First-principles data

MgSiAsP in No. 24 by HSE06 (remark: doubtful: it includes the strain energy of another functional's geometry) → energy of mixing from MgSiP2 and MgSiAs2 in the I-42d structure 5.410 meV/atom
HfZrTiS₆ in No. 156, under uniaxial strain of -0.75% in the [112̄0] direction by HSE06+D3(BJ) → volume 20.1 Å³/atom
ordered GeS₀.₄Se₀.₆ in No. 139 by PBEsol (remark: without LO-TO splitting) → highest zone-center phonon frequency 212 cm-1
V₂Cr₃ in No. 139 by MACE-MPA-0 (machine-learned potential) → volume 12.4 Å³/atom
CuSi₂ in No. 225 by MACE-MPA-0 (machine-learned potential) → elastic constant C11 97.78 GPa, elastic constant C12 86.69 GPa, elastic constant C44 -24.97 GPa
Au₂SiTe₃ in No. 36 by rVV10 → mean electron effective mass 0.29 m_e
CdZn₃S₃Te in No. 156, P = 1 GPa by PBEsol → lowest optical phonon at the zone centre (negative if imaginary) 36.26 cm⁻¹
NaScPb₂O₆ in No. 146 by PBEsol → lowest optical phonon at the zone centre (negative if imaginary) 119.7 cm⁻¹
K3Cu3P2 in R-3m by PBEsol → volume 22.4 Å³/atom; vs lab value: volume = 23.53 Å³/atom (diffraction)
Tl2CaGeS4 in I-42m by GW (G0W0 from HSE06) → computed band gap 2.16 eV
La₃MgN in No. 123 by PBEsol → resistivity times mean free path, ρλ (in the basal plane) 12.31 10⁻¹⁶ Ω m², resistivity times mean free path, ρλ (along c) 17.38 10⁻¹⁶ Ω m², Poisson's ratio (Hill average) 0.247, longitudinal speed of sound in a polycrystal 3.677 km/s, transverse speed of sound in a polycrystal 2.132 km/s, elastic Debye temperature 238.1 K
RuAl₂ in No. 62 by rSCAN (remark: doubtful: it includes the strain energy of another functional's geometry) → energy relative to the I4/mmm structure 73.64 meV/atom